* ScAl3O6 (Cm, No. 8), +2.4% (100) biaxial strain: CHGNet 0.3.0 (machine-learned potential) volume 11 Å3/atom
* W2MoS9 (Cmmm), at 3 GPa: PBE volume 27 Å3/atom
* Sr2SnZrO6 (Pmm2): SevenNet-0 (machine-learned potential) volume 14 Å3/atom
* Sr7CaSn8O24 (Pm-3m): PBE volume 14 Å3/atom
* BaFe2P2 (I4/mmm, No. 139): PBEsol volume 17 Å3/atom; vs experiment: volume = 18.35 Å³/atom (diffraction)
* CsTlP2S6 (Imm2), +2.4% biaxial strain in the (100) plane: PET-OMAD-S (machine-learned potential) volume 28 Å3/atom
* Sn5SSe4 (R-3m, No. 166), +1% (0001) biaxial strain: PET-OMAD-S (machine-learned potential) volume 26 Å3/atom
* LiBaNiF6 (P-31c, No. 163): PBE+U volume 15 Å3/atom
* rock-salt lanthanum arsenide (Fm-3m, No. 225): PBE volume 30 Å3/atom; vs experiment: volume = 28.72 Å³/atom (diffraction)
* B2 CoGa (Pm-3m), -3.6% uniaxial strain along [110]: RPBE volume 12 Å3/atom; vs experiment: unstrained CoGa (Pm-3m): volume = 11.92 Å³/atom (diffraction)
* lithium nitrate (R3m, No. 160): PBE+D3 volume 11 Å3/atom
* Zn3SiO5 (P4/nmm, No. 129), -0.5% (001) biaxial strain: PET-OMAD-S (machine-learned potential) volume 10 Å3/atom
* FeNbO2F2 (Imma): PBE+U volume 12 Å3/atom
* HfPbSiGeO8 (Imm2, No. 44): SevenNet-0 (machine-learned potential) volume 11 Å3/atom
* TaMo3C4 (Pm-3m, No. 221): r²SCAN volume 11 Å3/atom
* gallium fluoride (R-3c, No. 167): optB88-vdW volume 12 Å3/atom; vs experiment: volume = 11.77 Å³/atom (293 K, diffraction)
* MgFeF5 (C2/c, No. 15): PBE+U volume 13 Å3/atom
* cobalt tantalate (C2/m, No. 12), -1.6% (001) biaxial strain: PBEsol volume 12 Å3/atom; vs experiment: unstrained CoTa2O6 (P42/mnm): volume = 11.43 Å³/atom (diffraction)
* NbSiC2 (P63mc, No. 186), pressure: 4 GPa: PET-OMAD-S (machine-learned potential) volume 12 Å3/atom
* Pd3Ni4 (R3m, No. 160), ferromagnetic: PBEsol volume 12 Å3/atom
* half-Heusler ScNiBi (F-43m): PBE volume 20 Å3/atom
* AgCuIn2Se2S2 (P-4, No. 81), -1.6% (100) biaxial strain: PBE volume 25 Å3/atom
* D03 Fe3Ge: PBE volume 12 Å3/atom; vs experiment: Fe3Ge (P63/mmc): volume = 12.21 Å³/atom (diffraction)
* Al4P3As (I-42m), +0.5% biaxial strain in the (001) plane: PBEsol volume 21 Å3/atom
* titanium dioxide (Pnma, No. 62): Buckingham (force field) volume 17 Å3/atom; vs experiment: TiO2 (P42/mnm): volume = 10.39 Å³/atom (300 K, diffraction)
* HfSn2GeO8 (Cm, No. 8): AM05 volume 13 Å3/atom
* hexagonal sodium bismuthide (P63/mmc, No. 194): PET-OMat-S (machine-learned potential) volume 30 Å3/atom
* AgCdInSb2 (Cmc21, No. 36), -1% (001) biaxial strain: PBE volume 26 Å3/atom
* ScVAs2 (R-3m, No. 166), +1.6% (0001) biaxial strain: PBEsol volume 18 Å3/atom
* wurtzite gallium nitride (P63mc, No. 186), +0.5% (0001) biaxial strain: GFN1-xTB (tight binding) volume 13 Å3/atom; vs experiment: unstrained GaN (P63mc): volume = 11.52 Å³/atom (diffraction)
* Nb12Pt2AgAl (P2/m, No. 10): MACE-MPA-0 (machine-learned potential) volume 18 Å3/atom
* Li2SnWO6 (P4/m, No. 83), pressure: 10 GPa: PET-OMAD-S (machine-learned potential) volume 11 Å3/atom